{"compound": "α-SrSiO3", "space_group": "C2/c", "method": "DD-r2SCANH", "calculated min. direct gap [eV]": 8.656}
{"compound": "AuRb5O2Te", "space_group": "P4/mmm", "method": "hybrid DFT (HSE06)", "calculated min. direct gap [eV]": 2.402}
{"compound": "SbAsO4", "space_group": "I41md", "method": "HISS", "calculated min. direct gap [eV]": 4.234, "mh* (harmonic average over directions) [mₑ]": 0.810}
{"compound": "Zn3BeS2Se2", "space_group": "Amm2", "method": "DD-RSH-CAM", "calculated min. direct gap [eV]": 3.745}
{"compound": "Zn4SSe3", "space_group": "P-43m", "system": "at 6 GPa", "method": "hybrid DFT (HSE06)", "calculated min. direct gap [eV]": 2.928}
{"compound": "BiCu2CsCl6", "space_group": "R-3", "system": "ε_[0001] = -3%, uniaxial", "method": "RS-DDH", "calculated min. direct gap [eV]": 4.595}
{"compound": "SnPbO3", "space_group": "C2/m", "method": "SOGGA11-X", "calculated min. direct gap [eV]": 5.183, "experiment": "SnPbO3 (Fd-3m): band gap 2.8 eV (powder, UV-vis diffuse reflectance)"}
{"compound": "Tl3Ga3SeS2Te3", "space_group": "P1", "method": "revPBE0", "calculated min. direct gap [eV]": 1.632}
{"compound": "Ge2N2O", "space_group": "Cmc21", "method": "DFT (r2SCAN)", "calculated min. direct gap [eV]": 3.465}
{"compound": "ordered Ca2SiSe3.5S0.5", "space_group": "Pm", "system": "under biaxial strain of -0.8% in the (100) plane", "method": "DFT (r2SCAN)", "calculated min. direct gap [eV]": 2.833}
{"compound": "Cu2CdSnSe3Te", "space_group": "Cm", "system": "-0.5% biaxial strain in the (010) plane", "method": "r2SCAN0", "calculated min. direct gap [eV]": 1.418}
{"compound": "SiC", "space_group": "P3m1", "system": "-1.5% uniaxial strain along [11-20]", "method": "HLE17", "calculated min. direct gap [eV]": 3.679, "experiment": "unstrained SiC (cubic, F-43m): smallest direct gap 6.0 eV (300 K)"}
{"compound": "ordered CuIn0.5Al0.5Se2", "space_group": "I-4", "system": "under biaxial strain of +1.5% in the (001) plane", "method": "hybrid DFT (HSE06)", "calculated min. direct gap [eV]": 1.451, "E_strain [meV per atom]": 2.236, "half-trace of the in-plane stress tensor (compression negative) [GPa]": 1.000}
{"compound": "AlInO3", "space_group": "R3m", "system": "ε_[11-20] = +0.5%, uniaxial", "method": "hybrid DFT (HSE06)", "calculated min. direct gap [eV]": 4.141}
{"compound": "RbHS", "space_group": "Cmcm", "method": "AM05", "calculated min. direct gap [eV]": 3.050}
{"compound": "ordered Cs0.25K0.25Rb0.5NaTe", "space_group": "I4mm", "method": "GW (G₀W₀@PBEsol)", "calculated min. direct gap [eV]": 3.305}
{"compound": "Al2Ga4P3As3", "space_group": "P-4m2", "method": "GW (G₀W₀@r2SCAN)", "calculated min. direct gap [eV]": 2.183}
{"compound": "InB3N4", "space_group": "P-43m", "system": "under biaxial strain of -1% in the (111) plane", "method": "SCAN", "calculated min. direct gap [eV]": 3.764}
{"compound": "Ga2AlNAs2", "space_group": "Imm2", "system": "ε_[100] = +0.75%, uniaxial", "method": "M08-SO", "calculated min. direct gap [eV]": 2.621}
{"compound": "TaRuP", "space_group": "F-43m", "method": "HSE03", "calculated min. direct gap [eV]": 2.080}
{"compound": "TiSi3C4", "space_group": "Pmm2", "system": "under biaxial strain of -0.5% in the (001) plane", "method": "hybrid DFT (HSE06)", "calculated min. direct gap [eV]": 2.300}
{"compound": "NaAsSe2", "space_group": "R-3m", "method": "hybrid DFT (HSE06)", "calculated min. direct gap [eV]": 1.859, "experiment": "NaAsSe2 (Pc): optical gap 1.87 eV (roughly, from a Tauc plot that assumes a direct gap, at room temperature, by diffuse reflectance, on a powder)"}
{"compound": "Zn2SnMgTe4", "space_group": "I-4", "method": "DFT (r2SCAN)", "calculated min. direct gap [eV]": 1.527}
{"compound": "InSc2N3", "space_group": "I4/mmm", "system": "under biaxial strain of +2.25% in the (001) plane", "method": "hybrid DFT (HSE06)", "calculated min. direct gap [eV]": 1.691}
{"compound": "AgK2Sb", "space_group": "Cmcm", "system": "ε_[100] = -0.75%, uniaxial", "method": "B3PW91", "calculated min. direct gap [eV]": 2.389, "E_strain [meV per atom]": 0.237, "stress along the uniaxial loading direction (positive for tension) [GPa]": -0.270}
{"compound": "Be2SrP2", "space_group": "P-3m1", "method": "hybrid DFT (HSE06)", "calculated min. direct gap [eV]": 1.796}
{"compound": "Al2BP2As", "space_group": "I-4m2", "system": "under biaxial strain of -2.4% in the (001) plane", "method": "hybrid DFT (HSE06)", "calculated min. direct gap [eV]": 1.621}
{"compound": "Sb2S3", "space_group": "P21/c", "system": "+1.6% biaxial strain in the (010) plane, other dimensions held", "method": "r2SCAN+D4", "calculated min. direct gap [eV]": 1.972, "experiment": "unstrained Sb2S3 (Pnma): smallest direct gap 1.72 eV (single crystal, direct, optical absorption)"}
{"compound": "ZrCdK2O4", "space_group": "I-4", "method": "DD-r2SCANH", "calculated min. direct gap [eV]": 6.348}
{"compound": "Zn5In2S8", "space_group": "I-4m2", "method": "DFT-LDA", "calculated min. direct gap [eV]": 1.258, "experiment": "Zn5In2S8 (P3m1): band gap 2.88 eV (powder, diffuse reflectance)"}
{"compound": "ZnAlAsS", "space_group": "R3m", "system": "+2% biaxial strain in the (10-10) plane", "method": "HSEsol", "calculated min. direct gap [eV]": 1.860}
{"compound": "Al3B2As5", "space_group": "Imm2", "system": "under biaxial strain of -1.5% in the (100) plane", "method": "PBE0", "calculated min. direct gap [eV]": 2.175}